According to GGA-PBE, ZnNi2O4 (Imma, No. 74) (-2.25% uniaxial strain along [100]) has a volume of 10.1 Å³ per atom.
At the EAM (force field) level, W3Ag (Cmmm, No. 65) (at 3 GPa) shows a volume of 16.4 Å³ per atom.
According to GGA-PBEsol, HfZrN2 (P-3m1, No. 164) has a volume of 11.6 Å³ per atom.
According to SevenNet-l3i5+D3(BJ) (machine-learned potential), MgSn3Cd2O6 (P4mm, No. 99) has a volume of 15.7 Å³ per atom.
At the MACE-MPA-0 (machine-learned potential) level, TaHfMoC3 (P3m1) shows a volume of 11.3 Å³ per atom.
At the EAM (force field) level, CoPd2Au2Cu (Pm) (-2% biaxial strain in the (001) plane) shows a volume of 14.3 Å³ per atom.
At the DFT-LDA level, GeSi7 (P-43m, No. 215) shows a volume of 20.0 Å³ per atom.
Experimentally, Sn (I41/amd) has a volume of 27.05 Å³/atom (diffraction). According to MACE-MPA-0 (machine-learned potential), Sn (P4_32_12, No. 96) has a volume of 31.8 Å³ per atom.